wurtzite MgO (space group P63mc) by LDA (remark: doubtful: it includes the strain energy of another functional's geometry) => energy relative to the rock-salt phase 142.5 meV per atom
rhombohedral ordered Ge0.4Si0.6 (space group R3m), +1.2% biaxial strain in the (0001) plane by Tersoff (force field) => average volume per atom 21 Å^3/atom
B2 rhodium aluminide, at 12 GPa by r2SCAN => electronic density of states near the Fermi level (within about 0.2 eV) 0.215 states/eV per atom, Fermi velocity averaged over the Fermi surface 6.571 10⁵ m/s, melting temperature Tm 3292 K; vs lab value: RhAl (Pm-3m) at ambient pressure: melting point 2333 K (phase-diagram study by thermal analysis)
orthorhombic GeTiO4 (space group Cmmm) by SevenNet-0 (machine-learned potential) => average volume per atom 10 Å^3/atom
orthorhombic AuTe2I (space group Pmma), -0.8% uniaxial strain along [010] by PET-OMat-S (machine-learned potential) => average volume per atom 32 Å^3/atom; vs lab value: unstrained AuTe2I (Pmma): volume 30.24 Å³/atom (diffraction)
LaInO3 (space group P3m1) by LDA => theoretical density 7.236 g/cm3, mean nearest-neighbour distance 2.238 angstrom, lattice parameter a 3.713 angstrom, unit cell dimension c 5.798 angstrom, average nearest-neighbor distance at the 4-coordinate In site 2.148 angstrom
monoclinic ordered Ga0.5Al0.5Sb (space group Cm) by r2SCAN+D3(BJ) => average volume per atom 29 Å^3/atom
orthorhombic ordered In0.5Ga0.5As0.5P0.5 (space group Pmn2_1) by PBEsol => shear modulus (VRH average) 37.25 GPa, Young's modulus (Voigt–Reuss–Hill average) 94.50 GPa
AgAsO2 (space group C2), +1.5% uniaxial strain along [001] by HSE06@PBE => computed Eg^dir 3.857 eV
rock-salt barium monotelluride, -2.4% uniaxial strain along [001] by PBE => average volume per atom 44 Å^3/atom; vs lab value: unstrained BaTe (Fm-3m): volume 42.62 Å³/atom (diffraction)
nevskite (bismuth monoselenide), -2.4% biaxial strain in the (0001) plane by PBE+D3(BJ) => out-of-plane strain ε⊥ for the (0001) orientation 3.096 %
orthorhombic Eu3La3Ga2O10 (space group Fmm2) by r2SCAN => E_form -2.9 eV atom⁻¹
tetragonal iridium(IV) oxide (IrO2) (space group P4_2/mnm), -0.75% biaxial strain in the (001) plane by PBEsol (remark: without LO-TO splitting) => highest phonon wavenumber at q = 0 (without LO–TO splitting) 774 1/cm; vs lab value: unstrained IrO2 (rutile, P42/mnm): highest zone-centre phonon 752 cm⁻¹ (A1g, highest of Raman-active modes only, Raman scattering)
rhombohedral ordered GaTe0.25Se0.5S0.25 (space group R3m), +2.4% biaxial strain in the (0001) plane, other dimensions held by PBE+D3(BJ) => reciprocal of the direction-averaged inverse hole effective mass 0.244 m_0, strain energy 8.841 meV per atom, half-trace of the in-plane stress tensor (compression negative) 2.396 GPa
rhombohedral WSSe (space group R3m) by LDA => computed energy gap 0.8 eV; vs lab value: WSSe (R3m): optical gap 1.84 eV (film, 1 layer, photoluminescence band centre)
orthorhombic KScV2F10 (space group Pmma) by PBE+U => maximum local spin moment 1.900 μ_B
monoclinic Li5Fe2Ir2O10 (space group C2) by PBE+U => maximum local spin moment 4.240 μ_B
tetragonal WSiC2 (space group I-42d), +1% biaxial strain in the (001) plane by PBEsol => electronic density of states near the Fermi level (within about 0.2 eV) 0.651 states/eV per atom, strain energy 2.144 meV per atom, half-trace of the in-plane stress tensor (compression negative) 2.995 GPa
monoclinic PbGeSiN4 (space group Pm) by MACE-MPA-0 (machine-learned potential) => E_form 0.0 eV atom⁻¹
hexagonal titanium(IV) oxide (TiO2) (space group P6_222) by LDA (remark: doubtful) => reciprocal of the direction-averaged inverse hole effective mass 1.658 m_0; vs lab value: TiO2 (anatase, I41/amd): hole mass 0.8 m_e
PtCoNi6 (space group P4/mmm) by LAK (remark: doubtful: it includes the strain energy of another functional's geometry) => E_form 0.0 eV atom⁻¹
tetragonal calcium titanium trioxide, -2% uniaxial strain along [110] by PBE => reciprocal of the direction-averaged inverse hole effective mass 0.676 m_0, strain energy 4.194 meV per atom, uniaxial stress σ (positive in tension) -5.717 GPa
monoclinic KFeSSe (space group Cc) by MACE-MPA-0 (machine-learned potential) (remark: not the ground state) => average volume per atom 25 Å^3/atom
orthorhombic ordered Ta0.5Nb0.5C (space group Imm2) by PET-OMAD-S (machine-learned potential) (remark: without LO-TO splitting) => highest phonon wavenumber at q = 0 (without LO–TO splitting) 556 1/cm
rhombohedral In6GaPAs6 (space group R3m) by PBEsol => E_form -0.2 eV atom⁻¹
hexagonal HfZrCN (space group P-6m2), -2% biaxial strain in the (0001) plane by PBE => out-of-plane strain ε⊥ for the (0001) orientation 0.796 %
Ba2HfZrO6 (space group P4/mmm), on the lattice of Sr2HfZrO6 by LDA => computed energy gap 3.4 eV
trigonal Zn5HgSe5Te (space group P3m1) by LDA => average volume per atom 24 Å^3/atom
tetragonal FeNi2Ge (space group P4/mmm), +2% biaxial strain in the (001) plane, other dimensions held by r2SCAN (remark: not the ground state; doubtful) => strain energy 9.726 meV per atom, half-trace of the in-plane stress tensor (compression negative) 6.571 GPa
thortveitite-type indium pyrosilicate by mBJ => average electron effective mass 0.44 m_0
tetragonal GaVS2Se2 (space group P-4m2), -3% biaxial strain in the (001) plane by PBE+D3(BJ) => average volume per atom 23 Å^3/atom
tetragonal ordered Cd0.5Zn0.5S (space group P-4m2) by PBEsol => average volume per atom 22 Å^3/atom